DFT results

According to PET-MAD-S 1.6 (machine-learned potential), LaHf (Pm-3m, #221) (remark: without LO-TO splitting) has a highest optical phonon frequency at Γ of 102 cm-1. According to HSE06+D3, C<sub>12</sub>H<sub>18</sub>Cd<sub>2</sub>Cl<sub>4</sub>N<sub>6</sub>Te<sub>2</sub> (P-1, #2) has a calculated E<sub>g</sub> (direct) of 2.827 eV. According to DFT (r2SCAN), CdZn<sub>2</sub>BiSb (P-3m1, #164) (-1.5% biaxial strain in the (0001) plane) has a perpendicular strain ε<sub>⊥</sub> along the (0001) normal of 1.195 %. At the hybrid DFT (HSE06) level, Ca<sub>3</sub>SiO (Imma, #74) shows a calculated energy gap of 0.62 eV. When Ca3SiO (Imma) is measured, the band gap is 0.87 eV (powder, diffuse reflectance). At the DFT-PBEsol level, Fe<sub>2</sub>AlB<sub>2</sub> (Cmmm, #65) (+0.8% biaxial strain in the (001) plane) shows a DOS near E<sub>F</sub> (about ±0.2 eV) of 0.532 states/eV per atom, a spin polarization around the Fermi energy of -11.43 %, a maximum spin magnetic moment on a single atom of 1.176 Bohr magnetons, an energy relative to the unstrained structure of 1.660 meV/atom and a mean in-plane stress σ<sub>∥</sub> (positive = tensile) of 3.623 GPa. In experiments on unstrained Fe2AlB2 (orthorhombic Fe2AlB2 type, Cmmm), the ordered moment is 1.4 μB (for Fe, neutron powder diffraction). At the MACE-MPA-0 (machine-learned potential) level, NpSi<sub>3</sub> (P4/mmm, #123) shows a compression modulus of 126 GPa. At the DFT (r2SCAN) level, Pt2Si (I4/mmm) (+3.6% biaxial strain in the (100) plane) shows a DOS near E<sub>F</sub> (about ±0.2 eV) of 0.242 states/eV per atom, a ⟨v<sub>F</sub>⟩ of 11.50 10⁵ m/s, an energy relative to the unstrained structure of 25.59 meV/atom and a mean in-plane stress σ<sub>∥</sub> (positive = tensile) of 6.596 GPa. According to r2SCAN+SOC, In<sub>2</sub>SiSTe<sub>2</sub> (P3m1, #156) (remark: doubtful: it includes the strain energy of another functional's geometry) has a formation energy of -0.17 eV/atom. According to LAK, Cd<sub>2</sub>Sn<sub>2</sub>STe<sub>3</sub> (P4mm, #99) has a formation energy of -0.33 eV/atom. At the mBEEF level, caesium hexafluoromanganate(IV) (P-3m1, #164) (+2% biaxial strain in the (0001) plane) shows a magnetic moment of 0.33 μB/atom. According to DFT-PBEsol, Au<sub>4</sub>Cu<sub>3</sub>Hg (I4/mmm, #139) (on the lattice of Au4Cu3Zn) has a DOS near E<sub>F</sub> (about ±0.2 eV) of 0.287 states/eV per atom. According to GW (G0W0 from HSE06), Ge<sub>4</sub>Sn<sub>2</sub>S<sub>3</sub>Te<sub>3</sub> (P3m1, #156) has a calculated E<sub>g</sub> (direct) of 0.741 eV. At the DFT (r2SCAN) level, Cs3AuGe4 (Pmmn) (+2.4% biaxial strain in the (001) plane) shows a cell volume per atom of 38.3 Å3/atom. Experimentally, unstrained Cs3AuGe4 (Pmmn) has a volume of 35.69 Å³/atom (diffraction). At the MACE-MPA-0 (machine-learned potential) level, FePd<sub>8</sub>Cu<sub>2</sub> (C2/m, #12) (+1% biaxial strain in the (001) plane) shows a cell volume per atom of 14.8 Å3/atom. According to DFT-PBEsol, MnPt<sub>7</sub>Si<sub>2</sub> (I4/mmm, #139) has a DOS near E<sub>F</sub> (about ±0.2 eV) of 0.439 states/eV per atom, a spin polarization around the Fermi energy of 9.70 %, a maximum spin magnetic moment on a single atom of 3.756 Bohr magnetons, a spin-orbit-induced magnetic anisotropy energy (positive for an easy axis) of -0.276 meV/atom, a K<sub>u</sub> of -2.941 MJ/m³ and a μ<sub>orb</sub> of the most magnetic element of 0.028 Bohr magnetons. According to vdW-DF-cx, Fe<sub>2</sub>InSi (P4/mmm, #123) (spins alternating (100) planes) has a DOS near E<sub>F</sub> (about ±0.4 eV) of 1.099 states/eV per atom and a maximum spin magnetic moment on a single atom of 0.513 Bohr magnetons.